Simulation summary

When GaAlP2(11-20) surface (R3m, rhombohedral) (d_slab = 9.7 Å) is calculated with LAK, the electron affinity is 4.28 eV.
We ran r2SCAN+D3(BJ) on rhombohedral tungsten(IV) sulfide and found that its mean atomic volume is 18.0 Å³ per atom. As measured, WS2 (R3m) has a volume of 17.74 Å³/atom (diffraction).
We ran DFT-PBE on C49 hafnium disilicide(001) surface (d_slab = 9.1 Å) and found that its E_vac − EF is 4.12 eV. Measurements on HfSi2 (Cmcm) find a work function of 4.51 eV (298 K).
We ran PW91 on the neutral V_{N} defect (next to 4 W) in TaWN2 (P3m1, trigonal) (biaxially strained by +0.8% in the (0001) plane, cell of 32 atoms) and found that its D(E) averaged from about 0.4 eV below to about 0.4 eV above EF is 0.419 states/eV per atom.
When the neutral Se_{Sn} defect (site 4 of 4) in Sn4GeSeTe4 (Cm, monoclinic) (30-atom simulation cell) is calculated with DFT-r2SCAN, the theoretical energy separation between the highest filled and lowest empty states is 0.019 eV.
When the neutral Li_{i} defect in Sc2Ga2SiO8 (C2/m, monoclinic) (39-atom simulation cell, with respect to the elemental phases) is calculated with DFT-PBE (remark: doubtful: it includes the strain energy of another functional's geometry), the E_f is -0.11 eV.
When rocksalt stannous telluride(110) surface (d_slab = 9.1 Å) is calculated with DFT-PBE, the theoretical energy band gap is 0.58 eV. Measurements on bulk SnTe (NaCl type, Fm-3m) find a band gap of 0.18 eV (300 K).
When SnGeSb4Se8 (Cm, monoclinic) is calculated with PET-OMAD-S+D3(BJ) (machine-learned potential), the minimum optical phonon frequency ω_min at the Γ point (imaginary modes negative) is 42.15 cm-1.
We ran DFT-PBE on ZrGa3(100) surface (I4/mmm, tetragonal) (d_slab = 5.9 Å) and found that its theoretical energy band gap is 0.00 eV.
When the neutral Cu_{i} defect in Mg3Se2Te (P-3m1, trigonal) (54-atom simulation cell, with respect to the elemental phases) is calculated with DFT-PBEsol (remark: doubtful), the E_f is 0.98 eV.
When NbMoB4(11-20) surface (P6/mmm, hexagonal) (d_slab = 9.2 Å) is calculated with DFT-PBE, the D(E) averaged from about 0.2 eV below to about 0.2 eV above EF is 0.448 states/eV per atom.
We ran DFT-PBE on Fe2Co3Ni3 (Pmmm) and found that its net magnetization is 1.52 Bohr magnetons per atom.
We ran DFT-PBE on orthorhombic nickel monogermanide(100) surface (d_slab = 10.6 Å) (remark: doubtful: it includes the strain energy of another functional's geometry) and found that its γ_surf is 1.66 J/m2.
We ran DFT-r2SCAN on rhombohedral elemental antimony and found that its a is 4.345 Å and its lattice parameter c is 11.62 Å. In the lab, Sb (R-3m) shows a = 4.307, c = 11.273 Å (trigonal).
We ran HSE06@PBE on CsBe2BO3F2 (R32, rhombohedral) and found that its theoretical maximum bandgap in the neighbourhood of the Fermi energy is 7.911 eV and its theoretical energy separation between the highest filled and lowest empty states is 7.911 eV. In the lab, it shows an optical gap of 8.23 eV (UV absorption edge).
We ran DFT-PBE on a (111)-oriented surface of ferrite (elemental iron) (d_slab = 5.7 Å) and found that its D(E) averaged from about 0.2 eV below to about 0.2 eV above EF is 1.220 states/eV per atom, its degree of spin polarisation around EF is -47.17 % and its max. atomic spin moment ms is 2.853 μB.
We ran DFT-PBEsol on the neutral Li_{In} defect in Li3InGa (R3m, rhombohedral) (35-atom simulation cell, with respect to the elemental phases) and found that its E_f is 0.65 eV.
We ran SevenNet-l3i5 (machine-learned potential) on the neutral V_{O} defect (next to 2 Sb) in NbSbO5 (Cc, monoclinic) (28-atom simulation cell, with respect to the elemental phases) and found that its E_f is 2.11 eV.
We ran DFT-PBE on GeSi5(100) surface (Imm2, orthorhombic) (H-terminated 7.8 Å slab) and found that its slab thickness between the outermost non-H nuclei is 5.832 Å and its minimum interatomic distance excluding H atoms is 2.352 Å.
We ran PET-OMat-S (machine-learned potential) on CsRb3IrCuC4 (P3m1, trigonal) and found that its mean atomic volume is 27.2 Å³ per atom.
We ran PBE+D3(BJ) on InGa2P3(11-20) surface (P3m1, trigonal) (d_slab = 7.9 Å) (remark: doubtful: it includes the strain energy of another functional's geometry) and found that its γ_surf is 0.90 J/m2.
We ran DFT-r2SCAN on TaNbRu2(110) surface (P4/mmm, tetragonal) (d_slab = 4.3 Å) and found that its γ_surf is 2.49 J/m2.
We ran DFT-PBEsol on Mg4ZnO5 (C2/m, monoclinic) and found that its theoretical minimum direct band gap is 3.892 eV.
We ran RPBE on TiWSi4(010) surface (Amm2, orthorhombic) (d_slab = 10.0 Å) and found that its E_vac − EF is 4.45 eV.